A neutral Li-on-Na antisite defect (LiNa) in NaLiNb2O6 (space group R3, No. 146) (supercell size: 40 atoms) was studied in HSE06@PBE, where its theoretical largest gap near E_F equals 5.123 eV and its theoretical E_LUMO − E_HOMO equals 5.123 eV. Within optB86b-vdW, a (110)-oriented surface of CsCl-type rhodium aluminide (film thickness 17.0 Å) is found to have a near-Fermi-level density of states (DOS, window half-width ≈ 0.2 eV) of 0.304 states/eV per atom. Within DFT-PBEsol, a free-standing 2D crystal of Pt2Se3S is found to have an avg. NN distance r_NN of 2.443 angstrom, a thickness d from the bottommost to the topmost atom of 2.675 angstrom, a lattice parameter a of 3.654 angstrom, a unit cell dimension b of 6.331 angstrom, an average distance from S to its 3 nearest neighbors of 2.399 angstrom and an average distance from Se to its 3 nearest neighbors of 2.493 angstrom. A neutral Te monovacancy (VTe) (site 2 of 2) in Sn2SSeTe2 (space group P3m1, No. 156) (24-atom cell, chemical potentials of the pure elements) was studied in PBE+D3(BJ), where its defect formation energy equals 0.58 eV. Within DFT-PBEsol, a neutral Sn monovacancy (VSn) (next to 6 Pt) in PtCuSn2 (space group P-6m2, No. 187) (supercell size: 32 atoms) is found to have a near-Fermi-level density of states (DOS, window half-width ≈ 0.4 eV) of 0.406 states/eV per atom. A (100)-oriented surface of IrPtGeSi (space group Pmn21, No. 31) (film thickness 5.4 Å) was studied in optB88-vdW (remark: doubtful: it includes the strain energy of another functional's geometry), where its E_surf equals 1.72 J/m². Ta3Nb2 (space group C2/m) was studied in MACE-MPA-0 (machine-learned potential), where its lowest q = 0 optical phonon frequency ν_opt (minus sign if imaginary) equals 98.99 1/cm. Within SCAN, a free-standing 2D crystal of Ge2SSe (space group P21/m, No. 11) (thickness of 2 layers) is found to have a conduction band minimum below the vacuum level of 3.49 eV. A (001)-oriented surface of fcc indium (film thickness 16.8 Å) was studied in DFT-PBE, where its avg. NN distance r_NN equals 3.365 angstrom, its distance between the top and bottom atomic planes of the slab equals 14.21 angstrom and its shortest interatomic distance equals 3.362 angstrom. Co2Ni2AsP3 (space group Pmm2) was studied in PET-OMat-S (machine-learned potential), where its highest Γ-point phonon frequency of the simulation cell equals 366.3 1/cm. The (10-11) surface of hcp Y (space group P63/mmc) (13.6 Å film) was studied in vdW-DF-C09, where its near-Fermi-level density of states (DOS, window half-width ≈ 0.2 eV) equals 2.057 states/eV per atom. Within DFT (LDA), a free-standing 2D crystal of MoTe4Br (space group P-1, No. 2) (1 ML) (remark: doubtful) is found to have a hole eff. mass (directional harmonic avg.) of 0.404 m₀. SnGeSi8C10 (space group Pm, No. 6) was studied in DFT-PBEsol, where its average distance from Sn to its 4 nearest neighbors equals 2.076 angstrom and its average distance from Ge to its 4 nearest neighbors equals 1.953 angstrom. NaLiAl2Se4 (space group C2221, No. 20) was studied in PBEsol+D3, where its theoretical bandgap energy equals 2.61 eV. A neutral Li monovacancy (VLi) in Li2ZrN2 (lithium zirconium nitride) (space group P-3m1, No. 164) (supercell size: 45 atoms) was studied in DFT-PBE (remark: doubtful), where its total spin moment per cell equals 0.007 μB and its maximum local spin moment equals 0.000 μB. Within DFT (r2SCAN), tetragonal strontium magnesium tungstate is found to have a lattice parameter a of 5.570 angstrom and a cell length c of 7.970 angstrom. Measurements on Sr2MgWO6 (I4/m) find a = 5.588, c = 7.945 Å (295 K, powder diffraction). Within DFT-PBEsol, a (001)-oriented surface of BiPO4 (bismuth phosphate) (space group Cmcm, No. 63) (film thickness 7.2 Å) is found to have a VBM depth below vacuum of 7.23 eV. Within DFT-PBEsol, a (11-20)-oriented surface of SnCd2Se2Te (space group P-3m1, No. 164) (film thickness 4.2 Å) is found to have an avg. NN distance r_NN of 2.650 angstrom, a distance between the top and bottom atomic planes of the slab of 2.900 angstrom and a shortest interatomic distance of 2.613 angstrom. Bi substituting for Te (6-fold site) in Sb2STe2 (space group R3m) (1 in 14) was studied in PBE+D3(BJ), where its substitutional energy equals 1.05 eV. A sheet of In2Te5 (space group Cmc21) (2 layers) was studied in DFT-PBEsol, where its conduction band minimum below the vacuum level equals 4.15 eV. Within DFT-PBEsol, a (11-20)-oriented surface of HfWCN (space group P3m1, No. 156) (film thickness 5.9 Å) is found to have a near-Fermi-level density of states (DOS, window half-width ≈ 0.2 eV) of 0.541 states/eV per atom. A neutral B monovacancy (VB) (site 1 of 2) in BN (boron nitride) (space group P-6m2, No. 187) (supercell size: 48 atoms) was studied in rev-vdW-DF2, where its total spin moment per cell equals 3 μB and its maximum local spin moment equals 0.553 μB. Within DFT (LDA), a neutral S monovacancy (VS) (next to 1 Cd and 3 Zn) in MgCdZn2S4 (space group P3m1, No. 156) (32-atom cell, chemical potentials of the pure elements) (remark: doubtful: it includes the strain energy of another functional's geometry) is found to have a defect formation energy of 4.03 eV. Within DFT-PBE, rock salt lead telluride is found to have a bulk modulus K of 39 GPa. Measurements on it find a bulk modulus of 40.1 GPa.